Simulation summary

| crystal | symmetry | case | method | result | experiment |
|---|---|---|---|---|---|
| Ta (elemental tantalum) | Im-3m | - | DFT-LDA | mean atomic volume 17.2 Å3/atom | volume = 18.06 Å³/atom (diffraction) |
| Mn2Fe2Co3Ni9 | Pmm2 | - | HSE | formation energy from the elements -0.24 eV/atom | - |
| Cs2IrClBr5 | I4mm | (100) surface, 11.0 Å film | r²SCAN | nearest-neighbor distance averaged over all atoms 2.725 Å; distance between the top and bottom atomic planes of the slab 10.92 Å; min. internuclear distance 2.346 Å | - |
| Ga2S3 (digallium trisulfide) | I41md | - | HSE | theoretical widest DOS gap near the Fermi level EF 3.711 eV; theoretical E_LUMO − E_HOMO 3.711 eV | Ga2S3 (monoclinic, Cc): band gap = 3.05 eV (single crystal, 300 K, thermoreflectance) |